First-principles data

1. PtSiS (Pbca, No. 61): HSE06 hybrid DFT calculated minimum direct band gap 2.06 eV, calculated E_g (with SOC) 1.89 eV
2. NiPtSi2 (P2_1/m, No. 11): r2SCAN meta-GGA atomic volume 13.5 Å³/atom
3. Na3SeF (Pm-3m), (110) surface: r2SCAN meta-GGA (remark: may be polar) surface energy σ 1.21 J/m^2
4. RbNaTeO3 (P2_1/c, No. 14): r²SCAN+rVV10 formation energy from the elements -1.65 eV/atom
5. rhodium ditelluride (Pnma, No. 62): r²SCAN+rVV10 formation energy from the elements -0.45 eV/atom
6. Dy2NiSn6 (Cmmm, No. 65), (131) facet, NSP calculation: r2SCAN meta-GGA workfunction 4.05 eV
7. ZnBe4Te5 (I-4, No. 82): r²SCAN+rVV10 bulk elastic modulus 59 GPa
8. stannous sulfide (Pca2_1, No. 29): r²SCAN+rVV10 calculated density 4.63 g/cm3, crystal binding energy relative to isolated atoms 3.74 eV/atom; vs experimental value: SnS (GeS type, Pnma): density = 5.19 g/cm³ (X-ray density, X-ray diffraction); SnS (Pnma): cohesive energy = 682 kJ/mol (heats of formation)
9. W7TcSi2 (Pmma): r2SCAN meta-GGA (remark: with spin-orbit coupling) energy relative to competing phases 44 meV atom⁻¹
10. AlV3Mo6S18 (P6_3/mmc, No. 194): r2SCAN meta-GGA (remark: the magnetic order is undecided) net magnetic moment μ 0.00 μB/atom
11. PdPt3Pb4 (P63/mmc), (11-20) surface: r2SCAN meta-GGA surface energy σ 0.82 J/m^2
12. Mg2SnI6 (P-31m, No. 162), (0001) facet: r²SCAN+rVV10 E_vac − E_VBM 5.88 eV
13. CsTlMgSnO4 (P2_1, No. 4): r²SCAN+U, scaled to measurement r²SCAN+U emission energy E_em of Mn²⁺ 2.37 eV
14. C14 zirconium dialuminide (P6_3/mmc, No. 194): r2SCAN meta-GGA formation energy from the elements -0.61 eV/atom; vs experimental value: formation enthalpy = -168.9 kJ/mol, or -0.5835 eV/atom (C14 Laves, MgZn2 type (hP12), 298 K, solution calorimetry in liquid Al)
15. MgZnAl2GeTe3 (Pmc2_1, No. 26): HSE06 hybrid DFT HSE06 hole complexity factor 1.0, m_h* in the lightest direction (HSE06) 0.45 m_e, largest eigenvalue of the HSE06 hole effective mass tensor 1.74 m_e, smallest HSE06 direct gap between the top two valence bands near the band edge 0.02 eV, assured valence-band Fermi surface complexity factor N_v*K* from HSE06 1.0, assured DOS mass m_d* for holes from HSE06 0.73 m_e
16. Fe2Co3Al (P-3m1): r2SCAN meta-GGA net magnetic moment μ 1.66 μB/atom
17. VAsO4 (P2_1/m, No. 11): r2SCAN meta-GGA formation energy from the elements -1.93 eV/atom
18. W3Mo2N6 (P6_3/mcm, No. 193): r2SCAN meta-GGA net magnetic moment μ 0.00 μB/atom
19. Ta4InB4 (Cmcm): r2SCAN meta-GGA net magnetic moment μ 0.00 μB/atom
20. LiCo3O6 (C2/m, No. 12), (001) facet: r2SCAN meta-GGA E_vac − E_VBM 5.20 eV
21. CaAg2O4 (I4_1/a, No. 88): r2SCAN meta-GGA calculated minimum direct band gap 1.43 eV
22. KCuHfTeSe2 (Cmcm, No. 63): HSE06 hybrid DFT calculated minimum direct band gap 0.56 eV, calculated E_g (with SOC) 0.44 eV
23. Zn5In2Sn5N12 (Pc, No. 7): HSE06 hybrid DFT calculated minimum direct band gap 1.23 eV, calculated E_g (with SOC) 1.23 eV
24. Lu14Si14O47 (Cm), neutral Si vacancy, Si-rich: r2SCAN meta-GGA E_f 2.87 eV
25. MgTiCu (P4/nmm, No. 129): r2SCAN meta-GGA formation energy from the elements -0.11 eV/atom
26. BaLa22ThOTe47 (P1, No. 1): r2SCAN meta-GGA atomic volume 32.8 Å³/atom
27. TiAl2Si (I4/mmm), (111) surface: r2SCAN meta-GGA surface energy σ 1.40 J/m^2
28. Tb4O4(O2)Cl2 (R-3m): HSE06 hybrid DFT formation energy from the elements -3.11 eV/atom
29. Tm2Rh3Ge (R-3m, No. 166), (21-31) facet: r2SCAN meta-GGA workfunction 3.49 eV
30. L10 PdAg (P4/mmm): r²SCAN+rVV10 calculated density 11.32 g/cm3, energy relative to competing phases 17 meV atom⁻¹, crystal binding energy relative to isolated atoms 3.87 eV/atom, density of states at the Fermi level 0.37 per eV per atom
31. LiTi13Al26 (Pmmm, No. 47): r2SCAN meta-GGA calculated density 3.51 g/cm3, energy relative to competing phases 28 meV atom⁻¹, crystal binding energy relative to isolated atoms 4.33 eV/atom, density of states at the Fermi level 0.35 per eV per atom
32. defect pyrochlore silver metaantimonate: HSE06 hybrid DFT calculated energy gap 2.11 eV; vs experimental value: band gap = 2.3 eV (powder, spectroscopic ellipsometry)